Compound & Symmetry & Functional & Result & measured \\
\hline
CoNiSn & P6$_3$/mmc & r2SCAN meta-GGA & largest atomic magnetic moment 1.26 μ_B; saturation magnetization 0.00 T; absolute value of the spin polarization at E$_F$ 0.0 %; energy gain of the FM state over the most stable alternative spin configuration -18 meV per magnetic atom & - \\
LiOsIF$_5$ & P$\bar{1}$ & r2SCAN meta-GGA & largest atomic magnetic moment 1.33 μ_B; saturation magnetization 0.00 T; energy gain of the FM state over the most stable alternative spin configuration -10.3 meV per magnetic atom & - \\
beta-NiO(OH) & - & r²SCAN+rVV10 & largest atomic magnetic moment 1.61 μ_B; saturation magnetization 0.00 T; energy gain of the FM state over the most stable alternative spin configuration -7 meV per magnetic atom & - \\
cubic LaMn$_7$O$_{12}$ & - & r2SCAN meta-GGA & largest atomic magnetic moment 3.41 μ_B; saturation magnetization 1.57 T; absolute value of the spin polarization at E$_F$ 100 %; energy gain of the FM state over the most stable alternative spin configuration 6 meV per magnetic atom & LaMn7O12 (C2/m): ordered moment 3.86 μB (for Mn, the largest, on the A-site manganese, at 1.5 K, by neutron diffraction, on a powder), net moment 0.2 μB/atom (a remanent moment, at a low temperature, by magnetisation measurements, on a polycrystal) \\